When FeCoNi (P3m1) is calculated with PET-OMat-S (machine-learned potential), the volume per atom is 11.2 Å3/atom.

We ran LDA on a free-standing 2D crystal of ZrSn3Se8 (P-3m1, No. 164) (2-layer stack) and found that its ionisation energy is 6.19 eV.

We ran PBEsol on a hydrogen-for-oxygen substitution (H_O) in BaSrNb2O6 (I4/mmm, No. 139) (1 out of 18) and found that its near-Fermi-level density of states (DOS, window half-width ≈ 0.4 eV) is 0.296 states/eV per atom.

Experiment gives CdSO4 (Pmn21) a formation enthalpy of -933.4 kJ/mol (single crystal, 298 K). When α-cadmium sulfate (Pmn21, No. 31) is calculated with LDA, the formation energy from the elements is -1.60 eV per atom.

When the (001) surface plane of MnP-type platinum monogermanide (Pnma, No. 62) (thickness t = 6.2 Å) is calculated with SCAN, the work function Φ is 4.86 eV.

We ran HSE06@PBE on the (010) surface plane of Cd3SSeTe (Imm2, No. 44) (thickness t = 11.1 Å) and found that its computed smallest direct gap is 1.713 eV.

When a neutral vacancy on the selenium sublattice (V_Se) (site 4 of 7) in Nb2Mo2SSe7 (P3m1, No. 156) (cell size N_atoms = 36) is calculated with rev-vdW-DF2, the near-Fermi-level density of states (DOS, window half-width ≈ 0.4 eV) is 0.374 states/eV per atom.

In experiments on bulk ScN (rock-salt, Fm-3m), the smallest direct gap is 2.1 eV. When the (001) surface plane of rock-salt scandium nitride (thickness t = 11.3 Å) is calculated with HSE06, the computed smallest direct gap is 0.999 eV.

When rock-salt indium nitride is calculated with r2SCAN, the near-Fermi-level density of states (DOS, window half-width ≈ 0.4 eV) is 0.013 states/eV per atom.

In the lab, ZrO2 (monoclinic, P21/c) shows a smallest direct gap of 5.3 eV (electron energy loss spectroscopy). When anatase-type zirconia is calculated with AM05, the computed smallest direct gap is 4.133 eV.

We ran HSE06 on a phosphorus-for-sulfur substitution (P_S) (site 4 of 6) in MgZn5S6 (P3m1, No. 156) (1 out of 18) and found that its computed largest gap near E_F is 2.324 eV, its computed energy of the lowest unoccupied state relative to the highest occupied state is 0.000 eV, its total spin moment per cell is 1 μ_B and its max. atomic spin moment m_s is 0.312 μ_B.

We ran PBE on FePt4Co2Ni (P-4m2) and found that its near-Fermi-level density of states (DOS, window half-width ≈ 0.4 eV) is 1.089 states/eV per atom, its near-E_F spin polarization is -44.28 %, its max. atomic spin moment m_s is 2.927 μ_B and its excess enthalpy over a mechanical mixture of P-4m2 FePt4Ni3 and P-4m2 FePt4Co3 is -1.829 meV per atom.

We ran MACE-MPA-0 (machine-learned potential) on CdZnAl3GaO8 (P-1, No. 2) and found that its Voigt–Reuss–Hill shear modulus is 80.20 GPa, its VRH Young's modulus is 209.9 GPa, its largest normal-mode wavenumber at the simulation cell's Brillouin-zone center is 696.8 cm^-1 and its excess enthalpy over a mechanical mixture of C2/m CdZnGa4O8 and C2/m CdZnAl4O8 is 6.479 meV per atom.

We ran r2SCAN on a sulfur-for-nitrogen substitution (S_N) (site 2 of 4) in Nb4WCN4 (P3m1, No. 156) (1 out of 16) (remark: doubtful: it includes the strain energy of another functional's geometry) and found that its substitutional energy is 2.53 eV.

We ran Stillinger-Weber (force field) on Cd8SeS3Te4 (P3m1, No. 156) and found that its bulk modulus B is 48 GPa.

When a palladium-for-cobalt substitution (Pd_Co) in CoCuSi2 (Pmc21, No. 26) (1 out of 8) is calculated with PBEsol, the near-Fermi-level density of states (DOS, window half-width ≈ 0.4 eV) is 0.315 states/eV per atom.

When ordered Sn0.75Ge0.25O2 (I-42m, No. 121) is calculated with PBE, the volume per atom is 11.3 Å3/atom.

When the (110) surface of BeZnSe2 (I-42d) (5.8 Å film) is calculated with PBEsol+D3(BJ), the CBM depth below vacuum is 3.72 eV.

When the (11-20) surface plane of HfTi2 (P-6m2, No. 187) (thickness t = 9.3 Å) is calculated with PBEsol, the computed energy band gap is 0.00 eV.

We ran PBE on the (11-20) surface plane of ordered In0.5Al0.5P (P3m1, No. 156) (thickness t = 4.0 Å) and found that its CBM depth below vacuum is 3.68 eV.

We ran WC on the (11-20) surface plane of InAl2As3 (P3m1, No. 156) (thickness t = 8.2 Å) and found that its ionisation energy is 5.12 eV.

We ran PBEsol on the (100) surface of SrPtGe3 (I4mm) (4.5 Å film) and found that its surface energy σ is 0.89 J/m2.

When a sheet of MoSTe (R3m) (2 layers) is calculated with HSE06@PBE (remark: doubtful), the CBM depth below vacuum is 2.99 eV.

We ran PET-OMat-S (machine-learned potential) on ordered Pt2Si0.25Ge0.75 (I4/mmm, No. 139) and found that its elastic stiffness constant C44 is 51.06 GPa, its largest normal-mode wavenumber at the simulation cell's Brillouin-zone center is 345.1 cm^-1 and its excess enthalpy over a mechanical mixture of I4/mmm Pt2Si and I4/mmm Pt2Ge is 2.958 meV per atom.

When a neutral sulfur self-interstitial (S_i) in LiSbS3 (R3c, No. 161) (cell size N_atoms = 30) is calculated with PBEsol, the maximum atomic displacement in the host lattice is 0.478 Å.

When a free-standing 2D crystal of HfSSe (P3m1, No. 156) (3-layer stack) is calculated with optB88-vdW, the cleaving energy is 0.37 J/m2.

We ran revPBE on Nb3W3C5 (Cm, No. 8) and found that its near-Fermi-level density of states (DOS, window half-width ≈ 0.4 eV) is 0.421 states/eV per atom.

We ran PBE on AlB3SbAs3 (R3m, No. 160) (remark: doubtful: it includes the strain energy of another functional's geometry) and found that its excess enthalpy over a mechanical mixture of P-43m AlB3Sb4 and P-43m AlB3As4 is 36.25 meV per atom.

We ran optB88-vdW on the (10-10) surface plane of indium (P63/mmc, No. 194) (thickness t = 5.7 Å) and found that its near-Fermi-level density of states (DOS, window half-width ≈ 0.2 eV) is 0.488 states/eV per atom.

When the (100) surface plane of monoclinic aluminum niobate (C2/m, No. 12) (thickness t = 5.8 Å) is calculated with PBEsol, the CBM depth below vacuum is 3.89 eV.

We ran LDA on a neutral vacancy on the tellurium sublattice (V_Te) (site 2 of 3) in Mo4S2Se3Te3 (P3m1, No. 156) (36-atom host supercell, chemical potentials taken from the elemental phases) (remark: doubtful: it includes the strain energy of another functional's geometry) and found that its defect formation enthalpy ΔH_f is 2.19 eV.

We ran LDA on the (11-20) surface plane of PbSnSTe (R3m, No. 160) (thickness t = 4.4 Å) and found that its CBM depth below vacuum is 3.82 eV.